At the r2SCAN level, ScSe (scandium monoselenide) [P63/mmc, #194] shows a volume of 20.7 Å³ per atom. Experimentally, ScSe (Fm-3m) has a volume of 20.09 Å³/atom (diffraction). According to r2SCAN+U, Li3Ag3CuF8 [C2/m, #12] has a volume of 11.8 Å³ per atom. According to r2SCAN+rVV10, Ba12InC18H4 [C2/m, #12] has a volume of 21.2 Å³ per atom. According to r2SCAN, Sc5Pt2 [Ibam, #72] has a volume of 20.5 Å³ per atom. At the r2SCAN level, NiPd6Ag2 [Fmmm, #69] shows a volume of 15.1 Å³ per atom. At the r2SCAN+rVV10 level, C8H10Cu2I3NO2 [P-1, #2] shows a volume of 13.4 Å³ per atom. At the r2SCAN level, Rb3CdZn2F9 [P-3m1, #164] shows a volume of 14.8 Å³ per atom. At the r2SCAN level, K4Ru(NO2)6 [R-3] shows a volume of 15.4 Å³ per atom. As measured, it has a volume of 15.96 Å³/atom (diffraction). According to r2SCAN+U, PuPoO4 [I41/amd, #141] has a volume of 13.3 Å³ per atom. According to r2SCAN+U+rVV10, Li2Fe2Cl7 [C2/m, #12] has a volume of 29.4 Å³ per atom. According to r2SCAN+U, Ca3Fe2W2O12 [R3m, #160] has a volume of 12.3 Å³ per atom. According to r2SCAN, MnRuZn2 [P4/mmm, #123] has a volume of 13.7 Å³ per atom.